Computed values

Compound & Symmetry & Case & Functional & Remark & Result & measured \\
\hline
tetragonal WSiC2 & P-4m2 & - & PBEsol & - & volume 12 Å³/atom & - \\
hcp ruthenium & - & - & GFN1-xTB (tight binding) & without LO-TO splitting & highest optical phonon frequency at Γ 201 1/cm & - \\
tetragonal MgSnO2 & P4mm & fixed CdSnO2 cell & HSE06@PBE & - & calculated minimum direct energy gap 2.483 eV & - \\
CsPbBrCl2 perovskite & P4/mmm & - & PBEsol & - & electron band mass 0.19 m₀ & - \\
rhombohedral CsPt2Se3 & R-3m & pressurized to 4 GPa & rSCAN & - & calculated band-gap energy 1.0 eV & - \\
defect chalcopyrite zinc gallium selenide & - & biaxial ε∥ = +2%, (001) plane & r2SCAN & - & directionally averaged hole effective mass (harmonic mean) 0.395 m₀; E_strained − E_unstrained 3.289 meV atom⁻¹; mean in-plane stress σ∥ (positive = tensile) 1.167 GPa & - \\
tetragonal KLaCr2O6 & P4/mmm & pressurized to 4 GPa & r2SCAN & - & volume 11 Å³/atom & - \\
Zr5AuSn3 & P63/mcm & - & SevenNet-l3i5 (machine-learned potential) & - & lowest Γ-point phonon frequency excluding acoustic modes (imaginary reported as negative) -35.11 1/cm & - \\
orthorhombic MgCdZn2O4 & Amm2 & -0.8% strain applied along the [010] axis & PET-OMat-S (machine-learned potential) & - & volume 14 Å³/atom & - \\
PtAgAu2 & P2/m & - & MACE-MPA-0 (machine-learned potential) & - & lowest Γ-point phonon frequency excluding acoustic modes (imaginary reported as negative) 31.43 1/cm & - \\
monoclinic NbWMoS6 & Cm & biaxial ε∥ = +3%, (010) plane & PBE+D3(BJ) & - & volume 18 Å³/atom & - \\
monoclinic GeSi3O8 & P2/m & - & r2SCAN & - & directionally averaged hole effective mass (harmonic mean) 1.259 m₀ & - \\
orthorhombic AgCu5Sn2 & Pmm2 & biaxial ε∥ = -1.6%, (001) plane & PET-OMAD-S (machine-learned potential) & - & volume 14 Å³/atom & - \\
monoclinic CdMnSe2 & Pm & - & PBE+U & - & directionally averaged hole effective mass (harmonic mean) 0.327 m₀; maximum site-projected spin moment 4.565 Bohr magnetons & - \\
B2 TiRu & Pm-3m & biaxial ε∥ = -0.8%, (001) plane & PET-OMAD-S (machine-learned potential) & - & volume 14 Å³/atom & unstrained TiRu (Pm-3m): volume 14.47 Å³/atom (diffraction) \\
copper monotelluride & - & 2D sheet, under an in-plane biaxial strain of +0.5% & PBEsol & without LO-TO splitting & highest optical phonon frequency at Γ 215 1/cm & - \\
corundum-type Mg4Ta2O9 & P-3c1 & - & HSE06@PBE & - & calculated band-gap energy 6.2 eV & - \\
bct carbon & I4/mmm & - & MACE-MPA-0+D3(BJ) (machine-learned potential) & - & elastic modulus C44 398.6 GPa; Poisson's ratio (Hill) 0.173; theoretical Vickers hardness (Hv, empirical model) 53.69 GPa; longitudinal sound velocity vl (polycrystalline) 16.35 km s⁻¹; transverse elastic wave velocity in the polycrystal 10.28 km s⁻¹; θD^el 1862 K & C (diamond, Fd-3m): Poisson's ratio 0.0691 (single crystal, average over directions), Vickers hardness 100 GPa (microhardness), longitudinal speed of sound 18000 m/s, transverse speed of sound 12.8 km/s, Debye temperature 1860 K (approximate) \\
hexagonal TiWCS & P-6m2 & - & PBEsol & - & volume 12 Å³/atom & - \\
hexagonal W3HfS8 & P-6m2 & biaxial ε∥ = -1%, (0001) plane & PBE+D3(BJ) & - & unit-cell edge length a 3.202 angstrom; unit-cell parameter c 24.25 angstrom; crystal density 7.606 g/cm³; average nearest-neighbour interatomic distance 2.432 angstrom; distance from hafnium to the closest atom in its first coordination shell 2.478 angstrom; longest Hf bond length in the first coordination shell 2.478 angstrom & - \\
SrPdO2 & P4/mmm & - & SevenNet-l3i5 (machine-learned potential) & - & volume 15 Å³/atom & - \\
orthorhombic BaSi6N8 & Imm2 & - & GLLB-SC & - & calculated minimum direct energy gap 6.027 eV & - \\
orthorhombic MgCuH3F & Amm2 & - & PBEsol & - & crystal density 3.078 g/cm³; average nearest-neighbour interatomic distance 1.756 angstrom; unit-cell edge length a 2.718 angstrom; cell length b 6.319 angstrom; unit-cell parameter c 6.904 angstrom; mean radius of the first coordination shell around the copper site 1.677 angstrom & - \\
hexagonal TaReS2Te2 & P-6m2 & - & LDA & - & density of states within about 0.2 eV of the Fermi energy 0.572 states/eV per atom & - \\